Simulation summary

Compound & Symmetry & Case & Functional & Remark & Result & observed \\
\hline
ZrTiBr$_{8}$ & P2 & - & rVV10 & doubtful & harmonic mean of the directional hole effective masses 0.963 m_e & - \\
Ti$_{6}$Al$_{2}$C & P$\bar{6}$2m & fixed Ti$_{6}$Ga$_{2}$C cell & DFT-PBEsol & - & near-Fermi-level density of states (DOS, window half-width ≈ 0.2 eV) 0.764 states/eV per atom & - \\
bismuth oxyselenide & I4/mmm & uniaxially strained by -1% along [100] & GAM & - & V/N 20.1 Å^3/atom & unstrained Bi2O2Se (I4/mmm): volume 18.49 Å³/atom (diffraction) \\
Ga$_{4}$SnAs$_{2}$Se & I$\bar{4}$2m & - & SevenNet-l3i5+D3(BJ) (machine-learned potential) & - & formation energy -0.22 eV/atom & - \\
Cd5S2SeTe2 & R3m & - & DFT-PBEsol & - & formation energy -0.49 eV/atom & - \\
LiGeP & R3m & - & DFT-r2SCAN & doubtful: two programs disagree under PBEsol & direction-averaged lattice contribution to the thermal conductivity at 300 K 3.691 W/(m K); lattice thermal conductivity perpendicular to the c axis at 300 K 4.798 W/(m K); κ$_{l}$,avg (300 K, no isotope scattering) 3.760 W/(m K) & - \\
CaAl2Si2-type BaCd2As2 & P-3m1 & at 0.5 GPa & DFT-PBEsol & - & V/N 26.5 Å^3/atom & - \\
BeCd3S2Te2 & Cm & - & optB88-vdW & doubtful: it includes the strain energy of another functional's geometry & formation energy -0.56 eV/atom & - \\
Sn$_{2}$S$_{3}$Se & P3m1 & - & DFT (LDA) & - & near-Fermi-level density of states (DOS, window half-width ≈ 0.2 eV) 0.403 states/eV per atom & - \\
BeSnPAs & I2$_{1}$2$_{1}$2$_{1}$ & - & optPBE-vdW & - & formation energy -0.23 eV/atom & - \\
ZrCr$_{2}$Mn & F$\bar{4}$3m & fixed TiCr$_{2}$Mn cell & DFT-PBEsol & without LO-TO splitting & maximum zone-center phonon frequency (no LO-TO splitting) 310 cm^-1 & - \\
YCu$_{5}$Sb & P4/mmm & - & sX-LDA & - & theoretical E$_{gap}$ 0.00 eV & - \\
Ge2SSeTe2 & P3m1 & - & r²SCAN+D3(BJ) & without LO-TO splitting & maximum zone-center phonon frequency (no LO-TO splitting) 339 cm^-1 & - \\
IrPtNiSi3 & R3m & on the lattice of CoPtNiSi3 & DFT-PBEsol & - & near-Fermi-level density of states (DOS, window half-width ≈ 0.2 eV) 0.437 states/eV per atom & - \\
NaAgPbSnCl$_{6}$ & R3 & - & DFT-HSE06 & - & formation energy -1.16 eV/atom & - \\
Ca4Mn4Sn3Ge & I4mm & on the lattice of Sr4Mn4Sn3Ge & DFT-PBEsol & - & lowest Γ-point phonon frequency excluding acoustic modes (imaginary reported as negative) 57.04 cm^-1 & - \\
Zn$_{2}$GaAl$_{3}$O$_{8}$ & R$\bar{3}$m & - & DFT-r2SCAN & - & cell parameter a 5.736 Å; lattice parameter c 14.21 Å; density ρ 5.037 g/cm3; average nearest-neighbour interatomic distance 1.925 Å; shortest Zn–X distance (X in the first shell) 1.952 Å; maximum first-shell bond length around zinc 1.962 Å & - \\
ZrTiHfS6 & Cm & - & r²SCAN+rVV10 & doubtful & electron effective mass m* 0.78 m_e & - \\
hafnia & Pca2$_{1}$ & - & BEEF-vdW & - & theoretical E$_{gap}$ 4.44 eV & HfO2 (monoclinic, P21/c): band gap 5.8 eV \\
Hf$_{2}$TaMoC$_{4}$ & I4/mmm & - & DFT-r2SCAN & - & formation energy -0.74 eV/atom & - \\
LaWO$_{4}$ & Cmmm & - & DFT-HSE06 & - & formation energy -2.48 eV/atom & - \\
NiGe & P4/nmm & -1.5% biaxial strain in the (110) plane & DFT-r2SCAN & - & relative change in the (110) interplanar spacing 0.943 % & - \\
Al$_{2}$B$_{2}$N$_{2}$SbAs & Cm & - & DFT-HSE06 & - & formation energy -0.40 eV/atom & - \\
ZrS3 & P21/m & +2% uniaxial strain along [100] & rVV10 & - & lowest Γ-point phonon frequency excluding acoustic modes (imaginary reported as negative) 75.34 cm^-1 & - \\
MgGeZn3O5 & Imm2 & on the lattice of MgCdZn3O5 & SOGGA & - & near-Fermi-level density of states (DOS, window half-width ≈ 0.2 eV) 0.072 states/eV per atom & - \\
BeZn$_{4}$S$_{5}$ & R3m & - & DFT-HSE06 & - & theoretical smallest valence-to-conduction band gap at the same k-point 3.737 eV & - \\
PrNiO3 & R-3c & - & DFT-HSE06 & - & magnetic moment per atom 0.60 Bohr magnetons per atom & - \\
MoSSe & Cm & - & GFN1-xTB (tight binding) & doubtful: it relaxed to a cell whose proportions differ from the given one's by over 8% & V/N 18.8 Å^3/atom & - \\
WVCSi & Pmm2 & - & DFT-PBEsol & - & isotropic Poisson ratio (VRH) 0.314; longitudinal acoustic velocity (polycrystalline average) 6.339 km/s; S-wave velocity of the polycrystalline material 3.299 km/s; Debye temperature (elastic) 476.3 K & - \\
SrMgAl$_{4}$ & P6/mmm & uniaxially strained by +1% along [11$\bar{2}$0] & HISS & - & theoretical E$_{gap}$ 0.00 eV & - \\
molybdenum phosphide & Cmcm & - & DFT-HSE06 & - & lowest Γ-point phonon frequency excluding acoustic modes (imaginary reported as negative) -32.65 cm^-1 & - \\
WMoS2Se2 & P-6m2 & - & rVV10 & without LO-TO splitting & maximum zone-center phonon frequency (no LO-TO splitting) 403 cm^-1 & - \\